{"formula": "L11 NiCu", "sg": "R3̄m", "xc": "PBEsol", "remark": "doubtful", "density of states within about 0.2 eV of the Fermi energy [states/eV per atom]": 0.853}
{"formula": "Rb₂PdC₂", "sg": "P3̄m1", "case": "-0.75% biaxial strain in the (0001) plane", "xc": "PBE", "remark": "without LO-TO splitting", "ω_max(Γ) [cm^-1]": 1829, "experimental value": "unstrained Rb2PdC2 (P-3m1): highest zone-centre phonon 1842 cm⁻¹ (powder, Raman)"}
{"formula": "FeB", "sg": "Pnma", "case": "+2% biaxial strain in the (010) plane", "xc": "PET-OMat-S (machine-learned potential)", "strain energy [meV/atom]": 7.358, "average in-plane stress (σ_xx + σ_yy)/2 (tensile > 0) [GPa]": 7.262}
{"formula": "Mn3AlC", "sg": "Pm-3m", "case": "at 5 GPa", "xc": "PBEsol", "net magnetization [μB/atom]": 0.8, "experimental value": "Mn3AlC (Pm-3m) at ambient pressure: saturation moment per atom 0.726 μB (powder, 77 K, Faraday balance)"}